TiAu4 [Pnma], -0.75% biaxial strain in the (001) plane by MACE-MPA-0 (machine-learned potential) => average volume per atom 17.3 Å³ per atom
Li2CdSiS2Se2 [Cc] by r2SCAN meta-GGA => average volume per atom 22.1 Å³ per atom
Li3MoO3F3 [R3] by r2SCAN meta-GGA => average volume per atom 10.1 Å³ per atom
trigonal Mn2Ga2Si [P-3m1, #164], -3% biaxial strain in the (0001) plane by PET-OMat-S (machine-learned potential) => average volume per atom 13.8 Å³ per atom
monoclinic La4CoAg2 [C2/m, #12], at 4 GPa by DFT (PBEsol) => average volume per atom 23.8 Å³ per atom
orthorhombic SrIn2O4 [Ama2, #40], -0.75% biaxial strain in the (001) plane by r2SCAN meta-GGA => average volume per atom 17.4 Å³ per atom [measured: unstrained SrIn2O4 (Pnma): volume = 13.10 Å³/atom (diffraction)]
hexagonal Sr2NiCu [P63/mmc, #194] by MACE-MPA-0 (machine-learned potential) => average volume per atom 30.7 Å³ per atom
rhombohedral Pb4CdS3Se2 [R3m, #160], -0.75% biaxial strain in the (11-20) plane by DFT (PBEsol) => average volume per atom 25.2 Å³ per atom